Crystal & Space group & Case & Functional & Remark & Atomic volume [A^3/atom] & experiment \\
\hline
MgCdSe2 & P-4m2 & - & TM & - & 27.1 & - \\
Tl$_2$MgBaCl$_6$ & R$\bar{3}$ & - & r²SCAN+rVV10+SOC & - & 29.8 & - \\
Mg2Sc2Ni & I4/mmm & +2% biaxial strain in the (001) plane & DFT-LDA & - & 19.3 & - \\
Fe$_6$SiGe$_2$ & P$\bar{6}$2m & - & HSE06 hybrid DFT & doubtful & 13.1 & - \\
YRbS$_2$ & P6$_3$/mmc & - & r²SCAN-L & - & 26.9 & YRbS2 (R-3m): volume 26.95 Å³/atom (302 K, diffraction) \\
LiH$_3$SO & C2/m & - & PBEsol+D3 & - & 10.5 & - \\
BiRuSe & P2$_1$/c & - & DFT (PBEsol) & - & 20.7 & - \\
SOCl2 & P21/m & - & r²SCAN+D3(BJ) & - & 24.3 & - \\